Simulation summary

hybrid DFT (HSE06) gives SrGe6N8 [Imm2, orthorhombic] a calculated energy gap of 4.2 eV.
hybrid DFT (HSE06) gives Al2MgCaBa2F14 [C2/c, monoclinic] a calculated energy gap of 9.8 eV.
hybrid DFT (HSE06) predicts that NaHSeO4 [P21/c, monoclinic] has a calculated energy gap of 5.8 eV.
Experimentally, Gd2InSbO7 (cubic pyrochlore, Fd-3m) has a band gap of 2.9 eV (powder, UV-visible absorption). DFT (r2SCAN) gives Gd2InSbO7 [Imma] a calculated energy gap of 3.0 eV.
hybrid DFT (HSE06) gives KFr3H4 [Cmmm, orthorhombic] a calculated energy gap of 2.6 eV.
hybrid DFT (HSE06) gives FeLi6H8 [Fm-3m, cubic] a calculated energy gap of 3.1 eV.
r2SCAN+rVV10 gives HfGeCl6 [P-31c, trigonal] a calculated energy gap of 3.6 eV.
hybrid DFT (HSE06) predicts that PuAgCl4 [C2/m, monoclinic] has a calculated energy gap of 3.2 eV.
hybrid DFT (HSE06) predicts that CrGaInF6 [C2, monoclinic] has a calculated energy gap of 3.7 eV.
hybrid DFT (HSE06) gives C8H28Cu2N12O6S6 [P-1, triclinic] a calculated energy gap of 3.3 eV.
DFT (r2SCAN) gives Y5Ni2In [I4/mcm] a calculated energy gap of 0.0 eV.
hybrid DFT (HSE06) gives CrGa2Te4 [P-3m1, trigonal] a calculated energy gap of 0.0 eV.
DFT (r2SCAN) gives GaTa2Sb3 [P-4m2, tetragonal] a calculated energy gap of 0.0 eV.
hybrid DFT (HSE06) gives MnRb3O4 [C2, monoclinic] a calculated energy gap of 3.8 eV.
hybrid DFT (HSE06) predicts that BiI2Cl [C2/m, monoclinic] has a calculated energy gap of 2.9 eV.
hybrid DFT (HSE06) predicts that ZnGeAsP [Cc, monoclinic] has a calculated energy gap of 1.6 eV.
r2SCAN+U predicts that Na2NiV2O4F6·2H2O [P21/c] has a calculated energy gap of 2.9 eV.
hybrid DFT (HSE06) predicts that RbPaBr5 [C2/c] has a calculated energy gap of 3.2 eV.
DFT (r2SCAN) gives Sn3PdIr2Y3 [P-62m, hexagonal] a calculated energy gap of 0.0 eV.
DFT (r2SCAN) predicts that La10Si17 [Imm2, orthorhombic] has a calculated energy gap of 0.0 eV.
hybrid DFT (HSE06) predicts that NdBa2SbO6 [R-3, rhombohedral] (remark: 4f levels left out) has a calculated energy gap of 5.7 eV.
GW (G0W0@r2SCAN) predicts that MoCaF6 [R-3, rhombohedral] has a calculated energy gap of 4.0 eV.
hybrid DFT (HSE06) gives full-Heusler TlNa2Sb a calculated energy gap of 0.8 eV.
GW (G0W0@r2SCAN) gives Al2SrSb2O7 [R32, rhombohedral] a calculated energy gap of 5.6 eV.